Calculated properties

| Formula | Theory | Remark | Volume [Å³ per atom] | measured |
|---|---|---|---|---|
| rock-salt chromium nitride | PBE | not the ground state; doubtful | 9 | volume 8.92 Å³/atom (diffraction) |